| Formula | Space group | expt. | Method | Remark | ΔHf [eV per atom] |
|---|---|---|---|---|---|
| LaIn4AgS8 | R3m, #160 | - | PBEsol | - | -0.78 |
| NiV | Pm-3m, #221 | - | RPA@PBEsol | doubtful: it includes the strain energy of another functional's geometry | -0.02 |
| ZrWSe2Te2 | P-6m2, #187 | - | PBEsol | doubtful: it includes the strain energy of another functional's geometry | -0.58 |
| TiNbCr4 | F-43m, #216 | - | RPA@r2SCAN | - | -0.10 |
| Sr2CdSb2 | Cmc2_1, #36 | - | MS0 | - | -0.90 |
| Ba2InO3Br | P4/nmm, #129 | - | PBEsol | - | -2.32 |
| BaCuSi | P63/mmc | - | AM05 | - | -0.25 |
| La2AsSe | P4/mmm, #123 | - | RPA@r2SCAN | - | -1.94 |
| BaCa4Cd | P4/mmm, #123 | - | r²SCAN | - | -0.10 |
| ZnGe | C2/m, #12 | - | PBEsol | - | 0.15 |
| Nb2AlN | P63/mmc | - | r2SCAN-L | - | -0.81 |
| NaIF2 | P63/mmc | - | vdW-DF3-opt1 | - | -1.97 |
| Sr2Ca | R-3m, #166 | - | HSE06 | - | 0.02 |
| Cu2GaSbSe4 | I-42m, #121 | - | r2SCAN+rVV10 | - | -0.29 |
| ScMnPb | P6_3/mmc, #194 | - | HSE06 | doubtful | -0.24 |
| LaYInZn | F-43m, #216 | - | HSE06 | - | -0.50 |
| Mg2BeCd3Te6 | P3m1, #156 | - | PBEsol | - | -0.47 |
| C49 HfGe2 | - | - | HSE06 | - | -0.51 |
| HfZrPtS6 | P3m1 | - | PBEsol | doubtful: it includes the strain energy of another functional's geometry | -1.21 |
| ScAu5 | F-43m | - | SCAN | - | -0.39 |
| Au4In2Sn3BiSb2 | I-42m, #121 | - | HSE06 | - | -0.06 |
| BaPb4SnS6 | C2/m, #12 | - | WC | - | -0.91 |
| SnB2TiO6 | R-3, #148 | - | revTPSS | - | -2.31 |
| HfIrRhSn | I-4m2, #119 | - | PBEsol | - | -0.73 |
| VRuGa | I4mm, #107 | - | MACE-MPA-0 (machine-learned potential) | - | -0.35 |
| CuGeAsSe | R3m | - | r2SCAN+rVV10 | - | -0.18 |
| MgPtAs | F-43m | - | r²SCAN | - | -0.67 |
| MnNi2Al | Fm-3m | MnNi2Al (alloy, Pm-3m): formation enthalpy -128 kJ/mol (high-temperature direct reaction calorimetry) | TPSS | - | -0.41 |
| KLuTe2 | R-3m, #166 | - | AM05 | - | -1.35 |
| HfRh2Zn | Fm-3m, #225 | - | SCAN+rVV10 | - | -0.95 |
| Mo2Si | I4/mmm, #139 | - | rVV10 | - | -0.09 |
| Ga3AlAs4 | Pm, #6 | - | r²SCAN | - | -0.49 |